Ti2CoCu in P4mm, tetragonal was studied in EAM (force field), where its elastic tensor component C44 equals 79.81 GPa, its Poisson's ratio (Voigt–Reuss–Hill average) equals 0.370, its v_L (polycrystal) equals 5.118 km s⁻¹, its transverse sound velocity v_t of the polycrystalline aggregate equals 2.325 km s⁻¹ and its θ_D from elastic constants equals 319.9 K.
Mg10AlAs in Amm2, orthorhombic was studied in RPBE (remark: doubtful: it includes the strain energy of another functional's geometry), where its heat of formation equals -0.02 eV atom⁻¹.
B2Te5 in I4/m, tetragonal was studied in PBEsol, where its frequency of the lowest Γ-point optical mode (negative values denote imaginary frequencies) equals 85.21 1/cm.
In2NP in R-3m, rhombohedral was studied in PBEsol, where its cell volume per atom equals 16.3 A^3/atom.
ordered CdS0.5Se0.5 in P3m1, trigonal (at the lattice parameters of Hg2SSe) was studied in HSE06, where its calculated band gap equals 1.69 eV.
Within PBEsol, Heusler MnRu2Si in Fm-3m, cubic (under biaxial strain of +1.5% in the (001) plane) is found to have a cell volume per atom of 12.7 A^3/atom.
Within PBE, ordered Zr0.5Ti0.5S2 in P21, monoclinic is found to have an average first-shell bond length around the S site of 2.567 Å.
BiTiO3 in Pm-3m, cubic (at p = 8 GPa) was studied in SCAN, where its calculated band gap equals 0.00 eV.
orthorhombic barium titanate ((010) biaxial strain, ε_∥ = +1.5%, ε_⊥ = 0) was studied in LDA (remark: doubtful), where its directional harmonic mean hole mass ⟨1/m_h*⟩⁻¹ equals 1.188 mₑ.
ε-iron was studied in PBE (remark: doubtful), where its DOS near E_F (about ±0.2 eV) equals 1.280 states/eV per atom and its Fermi velocity averaged over the Fermi surface equals 3.591 10⁵ m/s.
Within PBEsol, LaPbAlTiO6 in P4/nmm, tetragonal is found to have a configurational energy (F-43m ordering taken as zero) of 8.080 meV atom⁻¹.
Within revPBE, Mg2Mn3AlS8 in R-3m, rhombohedral (at the lattice parameters of Mg2Mn3AlSe8) is found to have a total magnetic moment per atom of 0.86 μB/atom.
LaLuAl2O6 in I-42m, tetragonal (under biaxial strain of +1% in the (001) plane) was studied in PBEsol, where its ε_zz (z normal to the (001) plane) equals -0.701 %.
Sr3MgPtO6 in R-3c was studied in PBE (remark: doubtful), where its directional harmonic mean hole mass ⟨1/m_h*⟩⁻¹ equals 1.835 mₑ.
MoSi2-type Zr2Pd was studied in r²SCAN+rVV10, where its cell volume per atom equals 19.8 A^3/atom. Experiment gives it a volume of 19.87 Å³/atom (diffraction).
ordered AlP0.25As0.75 in P-43m, cubic was studied in PET-OMat-S (machine-learned potential), where its cell volume per atom equals 22.8 A^3/atom.
Within SCAN, copper indium oxide (CuInO2) in P4mm, tetragonal is found to have a DOS near E_F (about ±0.2 eV) of 0.320 states/eV per atom and a Fermi velocity averaged over the Fermi surface of 5.420 10⁵ m/s.
GeZnO2 in P3m1, trigonal was studied in PBE (remark: without LO-TO splitting), where its ω_max(Γ) equals 520 1/cm.
TiWCo4 in Pmma, orthorhombic was studied in PBEsol, where its heat of formation equals -0.17 eV atom⁻¹.
Within PBE+D3(BJ), CdGeI4 in Pm, monoclinic is found to have a distance from iodine to the closest atom in its first coordination shell of 2.997 Å and a longest I bond length in the first coordination shell of 3.014 Å.
Within r²SCAN+D3(BJ), In2SeS in P-6m2 is found to have an effective mass of electrons of 0.14 mₑ.
Within HSE06@PBE, CsKAgSbCl6 in P4/nmm is found to have a calculated band gap of 2.13 eV.
SnHgSeTe in Pm (-1.6% biaxial strain in the (100) plane) was studied in rVV10, where its E_strain equals 2.240 meV atom⁻¹ and its mean in-plane normal stress in the tension-positive convention equals -0.750 GPa.
layered perovskite Li2SrTa2O7 in I4/mmm, tetragonal (under biaxial strain of +1.2% in the (001) plane) was studied in SevenNet-l3i5 (machine-learned potential), where its frequency of the lowest Γ-point optical mode (negative values denote imaginary frequencies) equals 55.89 1/cm.
Within rVV10, ordered Ti0.25Zr0.75SeTe in P3m1, trigonal is found to have a DOS near E_F (about ±0.4 eV) of 0.325 states/eV per atom.
Within PET-MAD-S 1.6 (machine-learned potential), cubic cadmium sulfide in F-43m, cubic (at p = 1 GPa) is found to have a cell volume per atom of 25.0 A^3/atom. As measured, CdS (F-43m) at ambient pressure has a volume of 24.81 Å³/atom (diffraction).
Within PW91, cubic perovskite barium zirconate ([110] axis strained uniaxially by -2.4%) (remark: doubtful) is found to have a directional harmonic mean hole mass ⟨1/m_h*⟩⁻¹ of 1.291 mₑ.
ordered In0.5Al0.5B2N3 in P3m1, trigonal was studied in PET-OMat-S (machine-learned potential), where its compression modulus equals 241 GPa.
Within AM05, Ti3Mn3Sn2 in P-6m2 is found to have a calculated band gap of 0.00 eV.
Within PET-OMat-S (machine-learned potential), TaMo3N4 in P-3m1 is found to have a frequency of the lowest Γ-point optical mode (negative values denote imaginary frequencies) of 98.39 1/cm.
Within PBE, ordered Cd0.5Zn0.5WO4 in P2, monoclinic is found to have a heat of formation of -1.90 eV atom⁻¹.
Within SCAN, ordered Ta0.5Nb0.5As0.5P0.5 in P3m1, trigonal ([11-20], [0001] shear strain component = +3.6%) (remark: doubtful) is found to have a Fermi velocity averaged over the Fermi surface of 3.108 10⁵ m/s.